First-principles data

[GGA-PBE] BiVN2F2 (space group Cmmm, No. 65), under +6.75% shear between [001] and [100]: net magnetic moment μ = 0.19 μB/atom
[GGA-PBE] FeNbAs2Cl2 (space group P-6m2, No. 187), under biaxial strain of +2% in the (0001) plane, other dimensions fixed: net magnetic moment μ = 0.06 μB/atom
[PBEsol0] LaNdO3 (space group P3m1): net magnetic moment μ = 0.60 μB/atom
[vdW-DF-cx] MnFe2CoGe2 (space group P3m1): net magnetic moment μ = 0.67 μB/atom
[GGA-PBE] BiVS4 (space group P-6m2), spins ferromagnetic: net magnetic moment μ = 0.12 μB/atom
[GGA-PBE] MnNi6Al (space group P4/mmm): net magnetic moment μ = 0.65 μB/atom [lab value: MnNi6Al (alloy, Pm-3m): saturation moment per atom 0.4662 μB (vibrating sample magnetometer down to 4.2 K)]
[vdW-DF-C09] IrCo2Ni (space group Pmm2, No. 25): net magnetic moment μ = 1.03 μB/atom
[LDA] BaMoS3 (space group P63/mmc, No. 194): net magnetic moment μ = 0.24 μB/atom
[GGA-PBEsol] CoPt2Fe (space group I-4m2, No. 119): net magnetic moment μ = 1.33 μB/atom
[GGA-PBE] Nb2CuCo (space group P4/mmm, No. 123): net magnetic moment μ = 0.00 μB/atom
[LDA] Fe2CoNi (space group P4/mmm, No. 123), uniaxial strain ε = -0.5% along [001]: net magnetic moment μ = 1.90 μB/atom
[GGA-PBE] MnWO4 (space group P2/c), spins ferromagnetic: net magnetic moment μ = 0.83 μB/atom
[GGA-PBE] Mo7Co (space group Cmmm): net magnetic moment μ = 0.23 μB/atom
[r²SCAN] Ni2GeO4 (space group Fd-3m): net magnetic moment μ = 0.57 μB/atom
[revPBE] Nb2VN3 (space group Immm): net magnetic moment μ = 0.20 μB/atom
[GGA-PBE] HfVO4 (space group I-4m2, No. 119): net magnetic moment μ = 0.17 μB/atom
[GGA-PBE] κ-Fe3AlC (space group Pm-3m), +1.5% uniaxial strain along [001], other dimensions held: net magnetic moment μ = 0.59 μB/atom
[revTPSS] TiFeO3 (space group Cmcm, No. 63): net magnetic moment μ = 0.80 μB/atom
[GGA-PBE] Li2MnV3O8 (space group P63mc, No. 186), under +3% shear between [1-100] and [0001]: net magnetic moment μ = 0.57 μB/atom
[GGA-PBEsol] BaPbRu2O6 (space group I-42m): net magnetic moment μ = 0.33 μB/atom
[GGA-PBE] La2ScRuO6 (space group P4/mmm, No. 123), 6 GPa: net magnetic moment μ = 0.07 μB/atom
[GGA-PBEsol] Ni (remark: doubtful): net magnetic moment μ = 0.60 μB/atom [lab value: saturation moment per atom 0.605 μB (absolute saturation)]
[GGA-PBE] KTiS2 (space group R-3m), -1.5% biaxial strain in the (11-20) plane: net magnetic moment μ = 0.23 μB/atom
[GGA-PBE] LaNiRhGe2 (space group P4/nmm): net magnetic moment μ = 0.00 μB/atom
[r2SCAN+rVV10] MnFeCo3Ni3 (space group P-4m2, No. 115), biaxially strained by -3% in the (001) plane: net magnetic moment μ = 1.73 μB/atom
[vdW-DF-C09] CuMnV2Se7 (space group C2): net magnetic moment μ = 0.39 μB/atom
[GGA-PBE] Co2NBr (space group P3m1, No. 156) (remark: doubtful): net magnetic moment μ = 0.24 μB/atom
[AM05] CoCu (space group P3m1), +0.5% biaxial strain in the (0001) plane: net magnetic moment μ = 0.80 μB/atom
[LDA] WV3Se7Te (space group P3m1, No. 156), with the lattice vectors of WMo3Se7Te: net magnetic moment μ = 0.17 μB/atom
[GGA-PBEsol] Fe2InO4 (space group R-3m, No. 166), biaxially strained by -1.5% in the (0001) plane: net magnetic moment μ = 1.28 μB/atom
[GGA-PBE] TiVSe2Te2, two-dimensional crystal, ε_biax = +1% in plane: net magnetic moment μ = 0.22 μB/atom
[WC] H2MnFeO4 (space group Pmc21, No. 26), 6 GPa: net magnetic moment μ = 0.12 μB/atom